Crystal	Space group	Functional	Cell volume per atom [A^3/atom]	observed
GaAl3As4	P-43m, cubic	r2SCAN+rVV10	23	-
Y2Te2Se	P-3m1, trigonal	HSE06+D3	30	-
Mg4Ag2In5	P2/m	r2SCAN	22	-
Zr3Cu2Zn	Fd-3m	r2SCAN	17	-
K2BaO2	P-3m1	r2SCAN	21	-
HgZnSn2As4	I-4, tetragonal	r2SCAN+rVV10	26	-
YAlN2	Pna2_1, orthorhombic	r2SCAN	14	-
Be2C	Fm-3m	r2SCAN	7	volume = 6.77 Å³/atom (diffraction)